1. C2H6N10O2 (space group P-1), at 1.5 GPa: HSE06+D3 (remark: doubtful: two programs disagree under rVV10) unit cell dimension c 6.597 angstrom, relative change in volume ΔV/V_0 -7.686 % [experiment: C2H6N10O2 (P-1): a = 4.751, b = 5.91, c = 6.702 Å (single crystal, 298 K, single-crystal X-ray diffraction, on the paper's own axes)]